{"formula": "cubic perovskite BaMoO3", "sg": "Pm-3m", "case": "at 5 GPa", "xc": "r²SCAN", "remark": "without LO-TO splitting", "highest-frequency Γ mode without LO–TO splitting [cm⁻¹]": 569}
{"formula": "Laves phase KBi2", "case": "+1.2% (001) biaxial strain", "xc": "GGA-PBEsol", "remark": "doubtful", "density of states N(E) averaged over approximately EF ± 0.2 eV [states/eV per atom]": 0.605}
{"formula": "YScN2", "sg": "#123", "xc": "rSCAN", "calculated smallest direct gap [eV]": 0.419}
{"formula": "Ag3NbSe4", "sg": "#111", "xc": "HSE06@PBE", "calculated energy gap [eV]": 1.76}
{"formula": "GaAlO3", "sg": "#148", "xc": "HSE06@PBE", "calculated smallest direct gap [eV]": 5.950, "experiment": "GaAlO3 (alloy, R-3c): band gap 6.45 eV (film, XPS energy-loss onset)"}
{"formula": "MnVBi2", "sg": "#164", "xc": "GGA-PBEsol", "total magnetic moment per atom [Bohr magnetons per atom]": 1.35}
{"formula": "InAl4P5", "sg": "#160", "case": "uniaxial [0001] strain of -2%", "xc": "GGA-PBEsol", "effective mass of electrons [mₑ]": 0.34}
{"formula": "TaVSe5", "sg": "Pm", "xc": "GGA-PBE", "remark": "doubtful: it includes the strain energy of another functional's geometry", "heat of formation [eV atom⁻¹]": -0.41}
{"formula": "In2AlGaO6", "sg": "#146", "case": "[1-100]–[0001] shear strain: +0.75%", "xc": "DFT-LDA", "remark": "doubtful", "hole eff. mass (directional harmonic avg.) [mₑ]": 1.701}
{"formula": "TiMoSe4", "case": "sheet, on the lattice of WMoSe4", "xc": "GGA-PBEsol", "work function φ [eV]": 5.49}
{"formula": "SC16 GaAs", "sg": "#205", "case": "under 2 GPa", "xc": "GGA-PBEsol", "calculated energy gap [eV]": 0.00, "experiment": "GaAs (phase not stated) at ambient pressure: band gap 1.43 eV (E0 gap)"}
{"formula": "Pd2CuSn", "sg": "#25", "xc": "GGA-PBEsol", "heat of formation [eV atom⁻¹]": -0.37}
{"formula": "ZnO", "sg": "#129", "xc": "PBE+D3(BJ)", "remark": "without LO-TO splitting", "highest-frequency Γ mode without LO–TO splitting [cm⁻¹]": 555, "experiment": "ZnO (P63mc): highest zone-centre phonon 551.7 cm⁻¹ (single crystal, 10 K, inelastic neutron scattering)"}
{"formula": "SnHfO4", "sg": "#113", "case": "uniaxial [110] strain of +3%, laterally clamped", "xc": "r2SCAN+rVV10", "effective mass of electrons [mₑ]": 0.40}
{"formula": "tetragonal PtS", "case": "[110]–[001] shear strain: +1.8%", "xc": "r²SCAN", "remark": "without LO-TO splitting", "highest-frequency Γ mode without LO–TO splitting [cm⁻¹]": 472}
{"formula": "double perovskite Ba2LiOsO6", "case": "+1.5% biaxial strain in (111), no Poisson relaxation", "xc": "GGA-PBE", "density of states N(E) averaged over approximately EF ± 0.2 eV [states/eV per atom]": 0.494, "spin polarization near EF [%]": 41.04, "maximum site-projected spin moment [Bohr magnetons]": 0.380, "strain energy Es [meV/atom]": 3.318, "direction-averaged in-plane stress σip (positive for tension) [GPa]": 2.835}